Simulation summary

Ge2N2O in #36, bromine atom occupying a nitrogen lattice site (Br_N), site fraction 1/16 by HSE06 -> calculated widest gap in the density of states around E_F 2.353 eV, calculated energy gap between occupied and unoccupied states 2.353 eV
Sn7Ge5Si4 in #1, neutral tin-on-germanium antisite defect (Sn_Ge) (next to 1 Ge and 3 Sn), simulation box of 32 atoms by CAM-B3LYP -> calculated widest gap in the density of states around E_F 1.688 eV, calculated energy gap between occupied and unoccupied states 1.688 eV
ZnIn2Se4 in #111, chlorine atom occupying a selenium lattice site (Cl_Se), site fraction 1/16 by r²SCAN+rVV10 -> calculated widest gap in the density of states around E_F 1.184 eV, calculated energy gap between occupied and unoccupied states 0.000 eV [lab value: undoped ZnIn2Se4 (thiogallate, I-4): band gap 1.74 eV (300 K, indirect, optical)]
MgB4 in #62, palladium atom occupying a magnesium lattice site (Pd_Mg), site fraction 1/8 by HSE06 -> calculated widest gap in the density of states around E_F 0.633 eV, calculated energy gap between occupied and unoccupied states 0.000 eV
BiTaO4 in #2, ruthenium atom occupying a tantalum lattice site (Ru_Ta) (site 1 of 2), site fraction 1/4 by HSE06 -> calculated widest gap in the density of states around E_F 1.982 eV, calculated energy gap between occupied and unoccupied states 1.982 eV, cell spin magnetic moment 3 Bohr magnetons [lab value: undoped BiTaO4 (P-1): band gap 2.77 eV (powder, UV-visible diffuse reflectance)]
Mg3V2O8 in #64, selenium atom occupying an oxygen lattice site (Se_O) (site 1 of 3), site fraction 1/16 by HSE12 -> calculated widest gap in the density of states around E_F 3.224 eV, calculated energy gap between occupied and unoccupied states 3.224 eV [lab value: undoped Mg3V2O8 (Cmce): optical gap 3.85 eV (fundamental absorption boundary, optical absorption)]
In3Ga2Al3N8 in Cmm2, neutral Al-on-Ga antisite (site 1 of 2), 32-atom cell by PBEsol -> calculated widest gap in the density of states around E_F 1.152 eV, calculated energy gap between occupied and unoccupied states 1.152 eV
Ba2CdZnO2S2 in #156, neutral vacant sulfur site (Va_S) (next to 3 Zn), simulation box of 32 atoms by DD-RSH-CAM+SOC -> calculated widest gap in the density of states around E_F 2.868 eV, calculated energy gap between occupied and unoccupied states 2.868 eV